Simulation summary

1. BeCdSnO4 [P-421m]: PBE0 computed VBM–CBM gap 2.7 eV
2. Cr4BC [I422], +1.6% biaxial strain in the (001) plane, other dimensions held: MACE-MPA-0 (machine-learned potential) E_strained − E_unstrained 11.53 meV per atom, average in-plane normal stress (+ tensile, − compressive) 12.35 GPa
3. Pd₅Cu [P-62m]: DFT-PBEsol V/N 14 Å3/atom
4. Na₂PbSiSe₄ [I-42m], using the Na₂BaSiSe₄ cell parameters: DFT-r2SCAN computed VBM–CBM gap 1.9 eV
5. Ba₄NiBiO₈ [Cmmm], +1.5% axial strain in the [001] direction: DFT-r2SCAN a-axis length 5.797 angstrom, b-axis length 13.24 angstrom, cell length c 5.888 angstrom, D_calc 6.944 g/cm3, average distance from each atom to its closest neighbor 2.205 angstrom, shortest O–neighbor distance in the first coordination shell 1.957 angstrom
6. TiCuNi₃Al [Amm2]: EAM (force field) (remark: doubtful: it relaxed to a cell whose proportions differ from the given one's by over 8%) softest optical mode frequency at q = 0 (negative if unstable) -32.25 cm^-1
7. AgInSe₂ [Fd-3m]: DFT-PBEsol E_f -0.3 eV per atom [lab value: AgInSe2 (I-42d): formation enthalpy -241.8 kJ/mol]
8. Pb₄CdS₃Se₂ [R3m], +1.5% (11-20) biaxial strain: DFT-PBEsol E_strained − E_unstrained 2.919 meV per atom, average in-plane normal stress (+ tensile, − compressive) 1.252 GPa
9. tetragonal SrHfO3 [I4/mcm], +1.5% uniaxial strain along [110]: WC computed VBM–CBM gap 4.0 eV [lab value: unstrained SrHfO3 (cubic perovskite, Pm-3m): band gap 6.1 eV]
10. ordered Mg₀.₂₅Cd₀.₇₅Se [C2/m], +2% axial strain in the [100] direction: DFT-HSE06 a-axis length 13.48 angstrom, b-axis length 3.962 angstrom, cell length c 6.871 angstrom, D_calc 6.229 g/cm3, average distance from each atom to its closest neighbor 2.796 angstrom, shortest Cd–neighbor distance in the first coordination shell 2.816 angstrom
11. Sr₂CdAsSb [Cmc2₁]: DFT-HSE06 computed VBM–CBM gap 1.0 eV
12. Sr₂V₂O₇ [Cmcm]: DFT-HSE06 computed VBM–CBM gap 2.4 eV [lab value: Sr2V2O7 (P-1): band gap 2.97 eV (powder, UV-visible absorption edge)]
13. Heusler-type Mn₃Si: DFT (LDA) (remark: doubtful) density of electronic states g(E) within roughly 0.2 eV on either side of the Fermi level 0.916 states/eV per atom, average Fermi velocity 1.740 10⁵ m/s, spin polarisation near the Fermi level 83.97 %, max. atomic spin moment ms 2.523 Bohr magnetons [lab value: ordered moment 0.19 μB (DO3, for Mn, A,C site)]
14. CrPt₅ [P4/mmm], +0.5% (001) biaxial strain: PET-OMat-S (machine-learned potential) V/N 15 Å3/atom
15. Nb9AsO25 [P4/n]: PET-MAD-S 1.6 (machine-learned potential) V/N 14 Å3/atom
16. MgPd₄Au₄ [I4/mmm]: AM05 density of electronic states g(E) within roughly 0.2 eV on either side of the Fermi level 0.411 states/eV per atom
17. Pb3CdSe4 [Amm2], at 3 GPa: evGW0@PBEsol median ħω of optical transitions 3.151 eV
18. AuCo₅Sn₆ [P-3m1]: DFT-PBEsol E_f -0.1 eV per atom
19. C4H6Cl10Si4 [P-1], at 4 GPa: rVV10 me* 1.43 m₀
20. Rh₃Zn₂Sb [P-3m1]: DFT-HSE06 computed VBM–CBM gap 0.0 eV
21. Ga₅P₂AsSb₂ [I-4m2]: DFT-r2SCAN E_f -0.3 eV per atom
22. BaAu2Al2 [C2/m], at 0.5 GPa: rMS-RPBEl power reflection coefficient at 589 nm 68.42 %, index of refraction at 589 nm 1.472, Im(ñ) at 589 nm 3.540, index of refraction at 193 nm 1.042, Im(ñ) at 193 nm 1.722
23. RuBi₆O₁₂ [R-3]: CHGNet 0.3.0 (machine-learned potential) (remark: without LO-TO splitting) maximum zone-center phonon frequency (no LO-TO splitting) 577 cm^-1
24. Heusler Co₂MnGa, +1.2% (001) biaxial strain: PBEsol+DMFT max. long-lived d moment (PM state) 3.243 Bohr magnetons, maximum instantaneous local moment of a d shell 3.464 Bohr magnetons
25. PbZn4S5 [I4/mmm]: PET-OMat-S (machine-learned potential) E_f -0.4 eV per atom
26. Cd₃ZnS₂Te₂ [Pm]: LMBJ computed minimum vertical band gap 1.493 eV
27. Sc₃GaAl₄N₈ [Cm]: DFT-r2SCAN me* 0.35 m₀
28. Ga6IrTeSe [P-62c]: DFT (LDA) (remark: doubtful) density of electronic states g(E) within roughly 0.4 eV on either side of the Fermi level 0.321 states/eV per atom
29. ZrV₂Se₆ [P-31m]: DFT (LDA) density of electronic states g(E) within roughly 0.2 eV on either side of the Fermi level 0.683 states/eV per atom, spin polarisation near the Fermi level 60.31 %, max. atomic spin moment ms 1.012 Bohr magnetons
30. TaPd₂Au [I4/mmm], using the TaPd₂Cu cell parameters: DFT-r2SCAN elastic stiffness constant C13 277.5 GPa, elastic stiffness constant C33 445.9 GPa, elastic stiffness constant C44 156.9 GPa, Poisson's ratio νH in the Hill approximation 0.349, longitudinal wave speed cL in a polycrystal 5.333 km s⁻¹, speed of sound (shear waves, polycrystal) 2.567 km s⁻¹
31. MgIn2O4 [Cmce]: DFT-PBEsol V/N 12 Å3/atom
32. PdNiSn₄ [P4/mmm], +2.25% axial strain in the [001] direction: SevenNet-l3i5 (machine-learned potential) V/N 22 Å3/atom